DFT-HSE06 gives the (001) surface plane of tetragonal Co8Al (I4/mmm) (5.2 Å thick layer) (remark: doubtful: it includes the strain energy of another functional's geometry) a surface energy of 1.75 J/m2. DFT-r2SCAN predicts that the (100) surface plane of tetragonal AgCuTeO (P4/nmm) (5.6 Å thick layer) has a surface energy of 0.44 J/m2. r2SCAN+SOC predicts that the neutral V_Ta defect in tetragonal Ta2Nb5Rh (I4/mmm) (32-site supercell, all Δμ = 0 relative to the elemental phases) (remark: doubtful: it includes the strain energy of another functional's geometry) has a defect formation energy of 3.36 eV. DFT-r2SCAN predicts that tetragonal Rh4Pt5 (I4/mmm) has a volume of 14.6 Å³/atom. DFT (LDA) gives the (10-11) surface plane of rhombohedral MnPt2Al4 (R-3m) (10.8 Å thick layer) (remark: doubtful: it includes the strain energy of another functional's geometry) a surface energy of 2.02 J/m2. DFT-PBEsol gives a neutral In vacancy in RbTl2InBr4 (P2/m) (32-atom cell) a mean outward shift of the defect site's first shell of neighbours of 0.187 Å and a largest shift of a host atom of 0.409 Å. DFT-PBEsol predicts that the La_Ba defect in orthorhombic BaEu2NiO5 (Immm) (1-in-4 replacement) has a substitution energy of -1.07 eV. vdW-DF2 gives orthorhombic Sc4TaP3N2 (Imm2) (remark: doubtful: the cell and its end members may not have kept one structure) an energy of mixing from Sc4TaN5 and Sc4TaP5 in the Immm structure of 238.8 meV/atom. As measured, KBF4 (Pnma) has a volume of 13.90 Å³/atom (diffraction). PET-MAD-S 1.6+D3(BJ) (machine-learned potential) gives barite-type KBF4 a volume of 13.1 Å³/atom. PET-OMAD-S (machine-learned potential) predicts that the (10-10) surface plane of hexagonal Ta2RuN3 (P-62m) (4.4 Å thick layer) has a surface energy of 3.34 J/m2. N12 predicts that the (010) surface plane of monoclinic CuAlSTe (Cc) (4.0 Å thick layer) has an electron affinity of 2.85 eV. DFT-HSE06 predicts that the (100) surface plane of tetragonal HfTaSi (P4/nmm) (9.5 Å thick layer) has a density of states within about 0.2 eV of the Fermi level of 0.635 states/eV per atom.